First-principles data

With PBE+D3, we obtain for lithium aluminum telluride (LiAlTe₂) (Amm2) (remark: doubtful) an average DOS within approximately ±0.2 eV of the Fermi level of 0.334 states/eV per atom. Calculations on RuNi (P3m1) with revTPSS yield an average DOS within approximately ±0.2 eV of the Fermi level of 1.452 states/eV per atom, a spin polarization P close to the Fermi level of -10.83 % and a maximum spin magnetic moment on a single atom of 0.441 μ_B. Calculations on hexagonal palladium silicide (+1.2% uniaxial strain along [1-100]) with PBEsol yield an average DOS within approximately ±0.2 eV of the Fermi level of 0.205 states/eV per atom, a strain energy per atom of 0.698 meV per atom and a longitudinal stress in uniaxial tension (+) or compression (−) of 1.284 GPa. With PBEsol, we obtain for FeCoBaAs₂ (I4̄m2) (-1% biaxial strain in the (001) plane) an average DOS within approximately ±0.2 eV of the Fermi level of 0.566 states/eV per atom, a strain energy per atom of 2.038 meV per atom and a half-trace of the in-plane stress tensor (compression negative) of -1.568 GPa. Calculations on InB₂N₂P (Imm2) with r2SCAN yield an average DOS within approximately ±0.2 eV of the Fermi level of 0.080 states/eV per atom. Calculations on AlMn₂W (Fm3̄m) with r2SCAN yield an average DOS within approximately ±0.2 eV of the Fermi level of 0.381 states/eV per atom, a mean magnitude of the group velocity on the Fermi surface of 3.711 10⁵ m/s, a spin polarization P close to the Fermi level of 7.62 % and a maximum spin magnetic moment on a single atom of 3.246 μ_B. With r2SCAN, we obtain for nickel (Ni) (Fm3̄m) an average DOS within approximately ±0.2 eV of the Fermi level of 1.232 states/eV per atom, a mean magnitude of the group velocity on the Fermi surface of 3.562 10⁵ m/s, a spin polarization P close to the Fermi level of -76.91 % and a maximum spin magnetic moment on a single atom of 0.812 μ_B. As measured, it has an ordered moment of 0.6 μB (for Ni, reduced to saturation at 0 K). Calculations on a sheet of Ga2Se2Te (on the lattice of Sb2Se2Te) with PBEsol yield an average DOS within approximately ±0.2 eV of the Fermi level of 0.806 states/eV per atom. With LDA, we obtain for La2FeAlO6 (P4/mmm) an average DOS within approximately ±0.2 eV of the Fermi level of 0.363 states/eV per atom, a spin polarization P close to the Fermi level of -39.13 % and a maximum spin magnetic moment on a single atom of 2.865 μ_B. Calculations on CGeSi₄ (Imm2) (+3% uniaxial strain along [100], other dimensions held) with GFN1-xTB (tight binding) yield an average DOS within approximately ±0.2 eV of the Fermi level of 0.040 states/eV per atom, a strain energy per atom of 9.543 meV per atom and a longitudinal stress in uniaxial tension (+) or compression (−) of 5.463 GPa. Calculations on HgMgB₄C₄ (P2/m) with PBE yield an average DOS within approximately ±0.2 eV of the Fermi level of 0.295 states/eV per atom. With LDA, we obtain for SnPb7 (Pmm2) (at 2 GPa) an average DOS within approximately ±0.2 eV of the Fermi level of 0.228 states/eV per atom. With WC, we obtain for NbVO₄ (Cmmm) an average DOS within approximately ±0.2 eV of the Fermi level of 0.543 states/eV per atom, a spin polarization P close to the Fermi level of 82.75 % and a maximum spin magnetic moment on a single atom of 1.379 μ_B. Calculations on ordered Hf₀.₂₅Zr₀.₇₅Si (Pm) (on the lattice of HfTi3Si4) with PBE yield an average DOS within approximately ±0.2 eV of the Fermi level of 0.216 states/eV per atom. With r2SCAN, we obtain for cubic LaTiO3 (Pm-3m) an average DOS within approximately ±0.2 eV of the Fermi level of 0.398 states/eV per atom. Calculations on HfTiV2Si4 (Pm) with PBE yield an average DOS within approximately ±0.2 eV of the Fermi level of 0.630 states/eV per atom.